First-principles data

When NbLaO4 (C2/c) is measured, the band gap is 4.35 eV (monoclinic fergusonite, powder, UV-vis diffuse reflectance). Calculations on fergusonite NbLaO<sub>4</sub> (C2/c) with HSE06 hybrid DFT (remark: doubtful: this method may have relaxed the cell to another structure than the given one) yield a calculated widest DOS gap near the Fermi level E<sub>F</sub> of 5.700 eV and a calculated HOMO-LUMO energy gap ΔE<sub>HL</sub> of 5.700 eV.
Calculations on La<sub>12</sub>AsPS<sub>10</sub> (C2/m) with PET-OMat-S (machine-learned potential) yield a G<sub>VRH</sub> of 35.08 GPa, a Young's modulus E in the Hill approximation of 91.27 GPa, a highest Gamma-point phonon wavenumber of the calculated cell of 260.1 cm^-1, an energy of mixing ΔE<sub>mix</sub> (reference states: La<sub>6</sub>PS<sub>5</sub> and La<sub>6</sub>AsS<sub>5</sub>, both in space group C2/m) of 0.196 meV/atom, a Poisson's ratio ν<sub>H</sub> in the Hill approximation of 0.301 and a polycrystalline longitudinal sound velocity of 4.697 km/s.